DFT results

tetragonal AgAlS₂ [P4̄m2] (at 1 GPa) was studied in r2SCANh, where its volume per atom equals 20.8 Å3/atom. In the lab, AgAlS2 (P3m1) at ambient pressure shows a volume of 18.14 Å³/atom (diffraction).
Within r²SCAN, tetragonal YV₂Ga₂ [I4/mmm] is found to have a volume per atom of 17.5 Å3/atom.
orthorhombic BaGeO₃ was studied in r²SCAN, where its volume per atom equals 17.1 Å3/atom.
Within MACE-MPA-0 (machine-learned potential), trigonal ScGaAl₂N₄ [P3m1] is found to have a volume per atom of 11.9 Å3/atom.
tetragonal GaAlN₂ [P4̄m2] (-0.8% biaxial strain in the (001) plane) was studied in r²SCAN, where its volume per atom equals 10.8 Å3/atom.
monoclinic Ag₂CO₃ (at 5 GPa) was studied in GGA-PBEsol, where its volume per atom equals 11.4 Å3/atom. Experimentally, Ag2CO3 (P21/m) at ambient pressure has a volume of 12.57 Å³/atom (diffraction).
Within HISS, monoclinic Mn₄S₃Se [Cm] (remark: not the ground state) is found to have a volume per atom of 23.8 Å3/atom.
Within BEEF-vdW, tetragonal CaAu₂InS₄ [I4̄2m] is found to have a volume per atom of 22.8 Å3/atom.